Simulation summary

triclinic bismuth niobate, substitutional Sr on the Bi site (6-fold site), 1 in 4 | HSE | a 5.568 angstrom | lattice parameter b 7.779 angstrom | cell parameter along the c axis 7.757 angstrom | average of the 6 shortest interatomic distances from the doping site 2.587 angstrom | volume change per atom -0.977 %
Ti3AuC (Cmcm), Si substituting for C, 1 in 6 | r²SCAN | a 3.193 angstrom | lattice parameter b 10.99 angstrom | cell parameter along the c axis 8.582 angstrom | average of the 6 shortest interatomic distances from the doping site 2.379 angstrom | volume change per atom 3.393 %
gamma-lithium iron(III) oxide (#141) | r²SCAN | a 4.076 angstrom | cell parameter along the c axis 8.554 angstrom | ρ_calc 4.431 g/cm3 | average nearest-neighbor distance 2.024 angstrom | min. internuclear distance 2.018 angstrom [measured: a = 4.047, c = 8.749 Å (X-ray powder diffraction); LiFeO2 (cubic, Fm-3m): density = 4.368 g/cm³ (single crystal)]
SnSiGe2 (#115), substitutional Al on the Si site (site 1 of 2), 1 in 8 | r²SCAN | a 4.128 angstrom | cell parameter along the c axis 23.47 angstrom | average of the 4 shortest interatomic distances from the doping site 2.488 angstrom | volume change per atom 0.699 %
MgHgTe2 (C2/c) | r²SCAN | a 7.552 angstrom | lattice parameter b 5.017 angstrom | cell parameter along the c axis 14.16 angstrom
Pd5Au (#12) | r²SCAN | a 4.829 angstrom | lattice parameter b 8.358 angstrom | cell parameter along the c axis 4.838 angstrom | ρ_calc 13.15 g/cm3 | average nearest-neighbor distance 2.778 angstrom | β (conventional cell) 109.4 deg
Cd2Zn3Te5 (R3m), As substituting for Te (site 4 of 5), 1 in 20 | r²SCAN | a 4.407 angstrom | cell parameter along the c axis 54.83 angstrom | average of the 4 shortest interatomic distances from the doping site 2.434 angstrom | volume change per atom -1.380 %
Sc2Pd2Sn (#166) | r²SCAN | a 4.619 angstrom | cell parameter along the c axis 14.87 angstrom
Sc4SeTe5 (C2/m), P substituting for Se, 1 in 4 | r²SCAN | a 17.73 angstrom | lattice parameter b 4.047 angstrom | cell parameter along the c axis 8.232 angstrom | average of the 6 shortest interatomic distances from the doping site 2.751 angstrom | volume change per atom -1.166 %
UPS (#129) | GGA-PBEsol | a 3.713 angstrom | cell parameter along the c axis 7.756 angstrom [measured: a = 3.813, c = 7.981 Å (ZrSiS type)]
Cu5GaAl2 (#139) | r²SCAN | a 4.191 angstrom | cell parameter along the c axis 11.38 angstrom | ρ_calc 7.335 g/cm3 | average nearest-neighbor distance 2.514 angstrom | min. internuclear distance 2.508 angstrom
In5GaP3As3 (#6) | r²SCAN | a 7.269 angstrom | lattice parameter b 4.190 angstrom | cell parameter along the c axis 10.28 angstrom
V3SnO8 (#1) | HSE | a 3.776 angstrom | lattice parameter b 6.440 angstrom | cell parameter along the c axis 6.543 angstrom
Pt2Se3Te (#1) | r2SCAN+D3(BJ) | a 3.818 angstrom | lattice parameter b 6.421 angstrom | cell parameter along the c axis 6.423 angstrom | ρ_calc 9.614 g/cm3 | average nearest-neighbor distance 2.543 angstrom | mean bond length at the Se site for 3-fold coordination 2.538 angstrom
RbEuAsS3 (P21/c) | GGA-PBEsol | a 9.045 angstrom | lattice parameter b 8.108 angstrom | cell parameter along the c axis 8.622 angstrom | β (conventional cell) 104.0 deg [measured: a = 9.079, b = 8.367, c = 8.675 Å (single crystal, 100 K, single-crystal X-ray diffraction, on the paper's own axes)]
Mg3ZnO4 (#44) | HSE | a 3.479 angstrom | lattice parameter b 8.478 angstrom | cell parameter along the c axis 6.014 angstrom | ρ_calc 3.787 g/cm3 | average nearest-neighbor distance 2.004 angstrom | min. internuclear distance 1.996 angstrom
Se2S (C2) | r2SCAN+D3(BJ) | a 20.50 angstrom | lattice parameter b 13.47 angstrom | cell parameter along the c axis 12.17 angstrom
MgNiIn5 (#123), substitutional Ag on the Mg site, 1 in 4 | r²SCAN | a 4.470 angstrom | cell parameter along the c axis 7.681 angstrom | average of the 12 shortest interatomic distances from the doping site 3.179 angstrom | volume change per atom -0.468 %
Cu6NbWTe8 (#115) | r²SCAN | a 8.366 angstrom | cell parameter along the c axis 5.952 angstrom
beta-mercury sulfide, substitutional Pt on the Hg site, 1 in 16 | r²SCAN | a 5.901 angstrom | average of the 4 shortest interatomic distances from the doping site 2.357 angstrom | volume change per atom -1.370 %
inverse trirutile WV2O6, substitutional Ag on the W site, 1 in 4 | GGA-PBEsol | a 4.615 angstrom | cell parameter along the c axis 8.764 angstrom | average of the 6 shortest interatomic distances from the doping site 2.212 angstrom | volume change per atom 1.154 %
Mg2Ag2In (#127), substitutional Sn on the In site, 1 in 6 | r²SCAN | a 7.608 angstrom | cell parameter along the c axis 3.420 angstrom | average of the 14 shortest interatomic distances from the doping site 3.242 angstrom | volume change per atom 0.146 %
Ti3FeN (#63) | r²SCAN | a 2.988 angstrom | lattice parameter b 10.39 angstrom | cell parameter along the c axis 8.077 angstrom
Sb2Se2Te (#160), substitutional Zn on the Sb site (next to 3 Se and 3 Te), 1 in 14 | rVV10 | a 4.184 angstrom | cell parameter along the c axis 29.32 angstrom | average of the 6 shortest interatomic distances from the doping site 2.903 angstrom | volume change per atom -1.421 %